r2SCAN predicts that Mn2Rh4PbGe [P4/nmm] has a mean atomic volume of 14.9 Å³ per atom.
r2SCAN predicts that Cs2AgLaF6 [Fm-3m] has a mean atomic volume of 21.3 Å³ per atom.
r2SCAN gives CrRbH4 [P4/mmm] a calculated density of 3.12 g/cm³, a formation energy ΔE_cp relative to the most competing phases of 42 meV/atom and an E_coh of 2.40 eV atom⁻¹.
HSE06 gives TlNO2 [P3_121] a calculated direct gap E_g^dir of 2.85 eV.
In the lab, Co0.5Ni0.5Fe2O4 (cubic spinel, Fd-3m) shows a saturation moment per atom of 0.3471 μB (nanostructure, 10 K, vibrating sample magnetometry). r²SCAN+U predicts that Fe4CoNiO8 [R3m] has a largest site-resolved magnetic moment of 3.96 μB, a spontaneous magnetization of 0.86 T and a magnetic energy difference ΔE = E_other − E_FM (lowest-energy other order) of -130 meV per magnetic atom.
PBE gives ZnNaP [P6_3/mmc] a calculated energy band gap of 0.99 eV.
r2SCAN gives PtInSn [F-43m] a calculated density of 10.72 g/cm³, an E_coh of 4.34 eV atom⁻¹ and a density of states at the Fermi level of 0.30 per eV per atom.
r2SCAN predicts that Zr2NiRh5B2 [I4/mmm] has a calculated energy band gap of 0.00 eV.
r2SCAN gives Be4Ni3Fe [P4/mmm] a largest site-resolved magnetic moment of 1.66 μB, a spontaneous magnetization of 0.00 T, an abs((N_↑ − N_↓)/(N_↑ + N_↓)) at E_F of 0.0 % and a magnetic energy difference ΔE = E_other − E_FM (lowest-energy other order) of -25 meV per magnetic atom.
r²SCAN+rVV10 predicts that Au3RbCs2As2 [R-3m] has a mean atomic volume of 31.8 Å³ per atom.
r²SCAN+U gives wolframite-type WFeO4 a net magnetic moment μ of 0.00 μ_B/atom.
r²SCAN+rVV10 gives BaPdSe2O6 [C2/c] a G-modulus of 13 GPa and a Young's modulus E of 36 GPa.